First-principles data

Q: What does DFT (PBE) give for Cs₁₀Cu₂Te₂Se₅ (space group P3̄m1, No. 164)?
A: The average volume per atom is 52.7 Å³ per atom.

Q: What does r2SCAN meta-GGA give for Ba₂RhH₅ (space group Pmn2₁, No. 31)?
A: The average volume per atom is 16.3 Å³ per atom.

Q: What does r2SCAN meta-GGA give for Mn5Be7 (space group P-3m1)?
A: The average volume per atom is 9.9 Å³ per atom.

Q: What does r²SCAN+D4 give for MoSBr (space group F4̄3m, No. 216)?
A: The average volume per atom is 20.6 Å³ per atom.

Q: What does r2SCAN meta-GGA give for C₂N₂SBr₂ (space group P2₁/m, No. 11)?
A: The average volume per atom is 23.4 Å³ per atom.

Task: estimate the r2SCAN meta-GGA result for NaMn₄AsS₃ (space group P4mm, No. 99).
Answer: average volume per atom 21.6 Å³ per atom

Q: What does DFT (PBE) give for BaPt₂Be₂ (space group I4/mmm, No. 139)?
A: The average volume per atom is 18.5 Å³ per atom.

Q: What does r2SCAN meta-GGA give for U₂Pt₅In₄ (space group P3̄m1, No. 164) (spin-unpolarized)?
A: The average volume per atom is 20.8 Å³ per atom.

Q: What does r²SCAN+U give for CaMnSi2O6 (space group C2)?
A: The average volume per atom is 12.0 Å³ per atom.
Experimentally, CaMnSi2O6 (C2/c) has a volume of 11.65 Å³/atom (diffraction).

Task: estimate the HSE06 hybrid DFT result for Be₃(SO₄)₂Cl₂ (space group I4̄2d, No. 122).
Answer: average volume per atom 19.9 Å³ per atom

Task: estimate the r2SCAN meta-GGA result for Na4Cu3MnO10(O2) (space group P1).
Answer: average volume per atom 14.5 Å³ per atom

Task: estimate the r2SCAN meta-GGA result for HfIr (space group Cmcm, No. 63).
Answer: average volume per atom 17.8 Å³ per atom

Task: estimate the DFT (PBE) result for La2MgMnO6 (space group I4/m).
Answer: average volume per atom 11.8 Å³ per atom

Task: estimate the HSEsol result for CsKNaSb (space group F4̄3m, No. 216).
Answer: average volume per atom 35.0 Å³ per atom

Q: What does PBE0 give for strontium hafnate (SrHfO₃) (space group R3̄, No. 148)?
A: The average volume per atom is 14.8 Å³ per atom.

Q: What does DFT (PBE) give for LaRh₃SnS₂ (space group R3̄m, No. 166)?
A: The average volume per atom is 20.2 Å³ per atom.

Task: estimate the r²SCAN+rVV10 result for PoTe₂ (space group P3̄m1, No. 164).
Answer: average volume per atom 35.3 Å³ per atom

Q: What does r2SCAN meta-GGA give for Co₁₀Ge₃O₁₆ (space group R3̄m, No. 166)?
A: The average volume per atom is 10.1 Å³ per atom.
In experiments on Co10Ge3O16 (R-3m), the volume is 10.18 Å³/atom (295 K, diffraction).

Q: What does r2SCAN meta-GGA give for KRe₂P₂ (space group I4/mmm, No. 139)?
A: The average volume per atom is 20.6 Å³ per atom.

Task: estimate the r2SCAN meta-GGA result for Ca2Cr2O5 (space group Ima2).
Answer: average volume per atom 12.2 Å³ per atom

Task: estimate the r2SCAN meta-GGA result for ZnIr₂Se₄ (space group Fd3̄m, No. 227).
Answer: average volume per atom 20.7 Å³ per atom

Task: estimate the r2SCAN meta-GGA result for Tl2HgSnTe4 (space group I-42m).
Answer: average volume per atom 33.9 Å³ per atom
Measurements on it find a volume of 31.54 Å³/atom (175 K, diffraction).

Q: What does r2SCAN meta-GGA give for Th3Co2Ge7 (space group Cmmm)?
A: The average volume per atom is 19.3 Å³ per atom.

Q: What does r2SCAN meta-GGA give for NdTl (space group Pm-3m)?
A: The average volume per atom is 29.3 Å³ per atom.
Measurements on NdTl (Pm-3m) find a volume of 28.49 Å³/atom (diffraction).

Q: What does DFT (PBEsol) give for magnesium metavanadate (MgV₂O₆) (space group C2/c, No. 15)?
A: The average volume per atom is 13.6 Å³ per atom.
In the lab, MgV2O6 (C2/m) shows a volume of 11.28 Å³/atom (diffraction).

Q: What does r2SCAN meta-GGA give for TaPt₂ (space group Immm, No. 71)?
A: The average volume per atom is 15.8 Å³ per atom.
Experiment gives TaPt2 (Cmcm) a volume of 15.90 Å³/atom (diffraction).

Task: estimate the r2SCAN meta-GGA result for potassium hexafluoroaluminate (K₃AlF₆) (space group Fm3̄m, No. 225).
Answer: average volume per atom 15.6 Å³ per atom

Task: estimate the PBE+D3 result for Si(NH3)H3I (space group Pmn21).
Answer: average volume per atom 13.5 Å³ per atom

Q: What does r2SCAN meta-GGA give for Li₇Pd (space group P6̄m2, No. 187)?
A: The average volume per atom is 16.9 Å³ per atom.

Q: What does r2SCAN meta-GGA give for Na₂FeO₃ (space group C2/c, No. 15)?
A: The average volume per atom is 12.7 Å³ per atom.

Q: What does r2SCAN meta-GGA give for TaFeCo₂ (space group Fm3̄m, No. 225)?
A: The average volume per atom is 13.0 Å³ per atom.

Q: What does DFT (PBE) give for antiperovskite tetramanganese nitride (space group Pm3̄m, No. 221)?
A: The average volume per atom is 10.6 Å³ per atom.
When it is measured, the volume is 11.57 Å³/atom (diffraction).